{"formula": "PbMnO(BO3)", "sg": "Pnma", "xc": "r²SCAN", "volume [Å³ per atom]": 12.4, "measured": "volume 12.30 Å³/atom (299 K, diffraction)"}
{"formula": "hexagonal Ir2TiSi", "sg": "P63/mmc, no. 194", "xc": "r²SCAN", "volume [Å³ per atom]": 14.9}
{"formula": "monoclinic K2(HF)4F2·H2O", "sg": "C2, no. 5", "xc": "r2SCAN+rVV10", "formation energy [eV per atom]": -1.96}
{"formula": "rhombohedral ordered Hg0.5Cd0.5Te", "sg": "R3m, no. 160", "xc": "r2SCAN+rVV10", "volume [Å³ per atom]": 34.7}
{"formula": "tetragonal ZrFe6Co4Zn", "sg": "P-4m2, no. 115", "xc": "GGA-PBE", "density [g/cm³]": 8.20, "energy above competing phases [meV/atom]": 67, "cohesive energy [eV/atom]": 4.81, "states at Fermi level [per eV per atom]": 0.56}
{"formula": "BN", "sg": "P63/mmc", "xc": "GGA-PBE", "formation energy [eV per atom]": -1.25, "measured": "BN (hexagonal, P63/mmc): formation enthalpy -254.4 kJ/mol (298 K)"}
{"formula": "orthorhombic MoBe", "sg": "Cmcm, no. 63", "xc": "r²SCAN", "density [g/cm³]": 7.54, "energy above competing phases [meV/atom]": 25, "cohesive energy [eV/atom]": 4.94, "states at Fermi level [per eV per atom]": 0.17}
{"formula": "orthorhombic CaHfO3", "xc": "HSE", "calculated least direct gap [eV]": 6.15, "density [g/cm³]": 6.96, "energy above competing phases [meV/atom]": -34}
{"formula": "FeO(OH)", "sg": "Cm", "xc": "r2SCAN+U", "density [g/cm³]": 3.01, "energy above competing phases [meV/atom]": 133, "measured": "FeO(OH) (α, goethite, Pnma): density 4.2 g/cm³"}
{"formula": "CsNaSiO3", "sg": "R3m", "xc": "r²SCAN", "volume [Å³ per atom]": 20.7}
{"formula": "NaCoO2", "sg": "Fd-3m", "xc": "r²SCAN", "volume [Å³ per atom]": 9.1}
{"formula": "orthorhombic MoMn2B4", "sg": "Immm, no. 71", "xc": "GGA-PBE", "net magnetic moment [μB per atom]": 0.49}
{"formula": "monoclinic Hg3Te2Br2", "sg": "C2, no. 5", "xc": "HSE", "calculated band gap [eV]": 2.49, "measured": "Hg3Te2Br2 (I213): band gap 2.5 eV"}
{"formula": "hexagonal PaIr3B2", "sg": "P6/mmm, no. 191", "xc": "r²SCAN", "formation energy [eV per atom]": -0.72}
{"formula": "Ca2MnO3", "sg": "C2/c", "xc": "r2SCAN+U", "density [g/cm³]": 3.96, "energy above competing phases [meV/atom]": 20}
{"formula": "orthorhombic BOF", "sg": "Pmn21, no. 31", "xc": "r2SCAN+D4", "static dielectric constant": 4.5}
{"formula": "tetragonal La3Y5Mg5Zn2", "sg": "I4mm, no. 107", "xc": "r²SCAN", "volume [Å³ per atom]": 27.9}
{"formula": "hexagonal SrPt3B2", "sg": "P6/mmm, no. 191", "xc": "r²SCAN", "density [g/cm³]": 13.27, "cohesive energy [eV/atom]": 5.75, "states at Fermi level [per eV per atom]": 0.27}
{"formula": "hexagonal Co7Ni", "sg": "P-6m2, no. 187", "xc": "GGA-PBE", "largest atomic moment [μB]": 1.70, "magnetisation [T]": 1.61, "size of the spin polarisation at Fermi level [%]": 68, "lead of parallel spins over the best other order [meV per magnetic atom]": 128}
{"formula": "rhombohedral RbInO2", "sg": "R-3m, no. 166", "xc": "r2SCANh", "calculated band gap [eV]": 3.60}
{"formula": "WReOsB", "sg": "Cmc21", "xc": "r²SCAN", "volume [Å³ per atom]": 12.5}
{"formula": "hexagonal PH4Cl", "sg": "P63mc, no. 186", "xc": "r2SCAN+D4", "density [g/cm³]": 1.30}
{"formula": "FeCr2S4", "sg": "P-3m1", "xc": "GGA-PBE", "volume [Å³ per atom]": 17.5, "measured": "FeCr2S4 (Fd-3m): volume 17.83 Å³/atom (diffraction)"}
{"formula": "orthorhombic Cs2MgAs2", "sg": "Ibam, no. 72", "xc": "HSE", "calculated band gap [eV]": 0.74}
{"formula": "tetragonal EuZnBiSb", "sg": "I4/mmm, no. 139", "xc": "r²SCAN", "density [g/cm³]": 8.29, "energy above competing phases [meV/atom]": 12, "cohesive energy [eV/atom]": 2.76, "states at Fermi level [per eV per atom]": 0.30}
{"formula": "orthorhombic LaBiS3", "sg": "Pnma, no. 62", "xc": "HSE06+D3", "volume [Å³ per atom]": 24.0}
{"formula": "cubic SiP2", "xc": "r²SCAN", "volume [Å³ per atom]": 15.6, "measured": "volume 15.28 Å³/atom (diffraction)"}
{"formula": "Ba3Cd2Sb2Te2", "sg": "P-3m1", "xc": "r2SCAN+rVV10", "density [g/cm³]": 5.64, "energy above competing phases [meV/atom]": 38, "cohesive energy [eV/atom]": 3.50}
{"formula": "cubic TiVF6", "sg": "Fm-3m, no. 225", "xc": "r2SCANh", "calculated band gap [eV]": 1.32}
{"formula": "monoclinic MgBe(SO4)2", "sg": "C2, no. 5", "xc": "GW (G₀W₀@r2SCAN)", "calculated band gap [eV]": 10.11}
{"formula": "orthorhombic LaIr4PbB4", "sg": "F222, no. 22", "xc": "r²SCAN", "bulk modulus [GPa]": 192}
{"formula": "hexagonal CsF", "sg": "P63/mmc, no. 194", "xc": "r2SCANh", "volume [Å³ per atom]": 26.6, "measured": "CsF (Fm-3m): volume 27.11 Å³/atom (diffraction)"}